{"formula": "AuGaTe2", "sg": "I-42d", "case": "+2.4% uniaxial strain along [110]", "xc": "MACE-MPA-0 (machine-learned potential)", "remark": "without LO-TO splitting", "highest phonon wavenumber at q = 0 (without LO–TO splitting) [1/cm]": 178}
{"formula": "monoclinic CoNiCu8", "sg": "P2/m, monoclinic", "xc": "SevenNet-l3i5 (machine-learned potential)", "bulk modulus B0 [GPa]": 178}
{"formula": "Hf3Sn", "sg": "P63/mmc", "xc": "optB88-vdW", "volume [Å³/atom]": 21.5}
{"formula": "CaB2ZrO6", "sg": "R-3c", "xc": "r2SCAN+rVV10", "calculated Eg (direct) [eV]": 5.086}
{"formula": "orthorhombic Li2TaNbO6", "sg": "Amm2, orthorhombic", "case": "biaxially strained by -0.5% in the (001) plane", "xc": "DFT (PBEsol)", "frequency of the lowest Γ-point optical mode (negative values denote imaginary frequencies) [1/cm]": 62.81, "orientation-averaged phonon thermal conductivity at 300 K [W/(m K)]": 4.481, "isotopically pure lattice thermal conductivity κ_pure at 300 K, averaged over x, y and z [W/(m K)]": 4.522}
{"formula": "orthorhombic Sr2ZnO3", "sg": "Immm, orthorhombic", "xc": "SevenNet-l3i5 (machine-learned potential)", "heat of formation [eV/atom]": -2.24}
{"formula": "tetragonal BaTa2O6", "sg": "P4/mmm, tetragonal", "xc": "HSE06 hybrid DFT", "frequency of the lowest Γ-point optical mode (negative values denote imaginary frequencies) [1/cm]": 38.48}
{"formula": "tetragonal Ir4Ni2AlIn5", "sg": "I4/mmm, tetragonal", "xc": "vdW-DF-cx", "DOS near EF (about ±0.4 eV) [states/eV per atom]": 0.356}
{"formula": "monoclinic TiSnTe2Se2", "sg": "C2, monoclinic", "xc": "r2SCAN meta-GGA", "maximum zone-centre vibrational frequency of the computational cell [1/cm]": 344.9}
{"formula": "tetragonal Ba4CaTe5", "sg": "I4/mmm, tetragonal", "xc": "r2SCAN meta-GGA", "remark": "doubtful", "conduction-band effective mass [m_e]": 0.40}
{"formula": "Rh5Co", "sg": "P4/mmm", "xc": "DFT (PBEsol)", "a-axis lattice constant [Å]": 2.659, "lattice constant c [Å]": 11.06, "density [g/cm3]": 12.18, "mean nearest-neighbour (NN) spacing [Å]": 2.606}
{"formula": "KMg2Cd2As3", "sg": "R-3m", "xc": "r2SCAN meta-GGA", "orientation-averaged phonon thermal conductivity at 300 K [W/(m K)]": 1.829, "lattice thermal conductivity perpendicular to the c axis at 300 K [W/(m K)]": 2.274, "κL along the c axis at 300 K [W/(m K)]": 0.939, "isotopically pure lattice thermal conductivity κ_pure at 300 K, averaged over x, y and z [W/(m K)]": 1.841}
{"formula": "LuLaN2", "sg": "R-3m", "xc": "SevenNet-l3i5 (machine-learned potential)", "volume [Å³/atom]": 15.9}
{"formula": "Al2CN2O2", "sg": "P63/mmc", "xc": "SevenNet-l3i5 (machine-learned potential)", "heat of formation [eV/atom]": -1.58}
{"formula": "orthorhombic Li2Ni4As3P", "sg": "Amm2, orthorhombic", "xc": "DFT (PBEsol)", "volume [Å³/atom]": 14.4}
{"formula": "monoclinic YCO", "sg": "C2/m, monoclinic", "xc": "HSE06 hybrid DFT", "avg. NN distance at the Y site (4 neighbors) [Å]": 2.253}
{"formula": "NaLiSe2", "sg": "P-6m2", "xc": "BEEF-vdW", "DOS near EF (about ±0.2 eV) [states/eV per atom]": 0.244, "average electron speed at the Fermi level [10⁵ m/s]": 2.861}
{"formula": "cubic ZnIr2Ga", "sg": "Fm-3m, cubic", "case": "constrained to the ZnCo2Ga lattice", "xc": "N12", "remark": "without LO-TO splitting", "highest phonon wavenumber at q = 0 (without LO–TO splitting) [1/cm]": 301}
{"formula": "orthorhombic CaIn2O4", "sg": "Cmcm, orthorhombic", "case": "biaxially strained by +0.5% in the (100) plane", "xc": "SevenNet-l3i5+D3(BJ) (machine-learned potential)", "remark": "without LO-TO splitting", "highest phonon wavenumber at q = 0 (without LO–TO splitting) [1/cm]": 599}
{"formula": "hexagonal KAlSi", "sg": "P6_3/mmc, hexagonal", "xc": "DFT (PBEsol)", "mh* (harmonic average over directions) [m_e]": 0.237, "Hill-averaged shear modulus GH [GPa]": 24.20, "polycrystalline Young's modulus (Hill) [GPa]": 58.82, "elastic constant C11 [GPa]": 113.3, "elastic constant C12 [GPa]": 35.13}
{"formula": "CaLaIrCu", "sg": "P3m1", "xc": "HSE06 hybrid DFT", "DOS near EF (about ±0.2 eV) [states/eV per atom]": 0.506, "average electron speed at the Fermi level [10⁵ m/s]": 4.868}
{"formula": "alpha-Sn", "case": "biaxially strained by +1% in the (110) plane", "xc": "mBEEF", "volume [Å³/atom]": 35.7, "lab value": "unstrained Sn (Fd-3m): volume 34.19 Å³/atom (diffraction)"}
{"formula": "tetragonal IrAu3", "sg": "I4/mmm, tetragonal", "xc": "HSE06 hybrid DFT", "DOS near EF (about ±0.2 eV) [states/eV per atom]": 0.608, "average electron speed at the Fermi level [10⁵ m/s]": 3.286}
{"formula": "trigonal SrCuO6I", "sg": "P312, trigonal", "xc": "r2SCAN meta-GGA", "conduction-band effective mass [m_e]": 2.35}
{"formula": "TiRu2Al3", "sg": "P4/mmm", "xc": "HSE06 hybrid DFT", "frequency of the lowest Γ-point optical mode (negative values denote imaginary frequencies) [1/cm]": 110.2}
{"formula": "hexagonal Ti3In3Al2", "sg": "P-62m, hexagonal", "xc": "vdW-DF3-opt2", "heat of formation [eV/atom]": -0.20}
{"formula": "HfTaMoRu", "sg": "P4mm", "xc": "HSE06 hybrid DFT", "DOS near EF (about ±0.2 eV) [states/eV per atom]": 0.623, "average electron speed at the Fermi level [10⁵ m/s]": 4.590}
{"formula": "Li2GeSe3", "sg": "Imm2", "xc": "r2SCAN meta-GGA", "remark": "without LO-TO splitting", "highest phonon wavenumber at q = 0 (without LO–TO splitting) [1/cm]": 363}
{"formula": "tetragonal Sr2Mn3As2O2", "sg": "I-4m2, tetragonal", "case": "constrained to the Ba2Mn3As2O2 lattice", "xc": "DFT (PBEsol)", "frequency of the lowest Γ-point optical mode (negative values denote imaginary frequencies) [1/cm]": 64.88}
{"formula": "PbBr2", "sg": "Fm-3m", "xc": "HSE06 hybrid DFT", "calculated bandgap [eV]": 3.67, "lab value": "PbBr2 (Pnma): optical gap 3.93 eV (8 K, two-photon excitation spectroscopy)"}
{"formula": "hexagonal ZnAl2B6", "sg": "P6/mmm, hexagonal", "xc": "DFT-LDA", "remark": "doubtful: it includes the strain energy of another functional's geometry", "heat of formation [eV/atom]": 0.05}
{"formula": "tetragonal ZrS", "sg": "P4/nmm, tetragonal", "xc": "r2SCAN meta-GGA", "volume [Å³/atom]": 18.0, "lab value": "volume 19.88 Å³/atom (diffraction)"}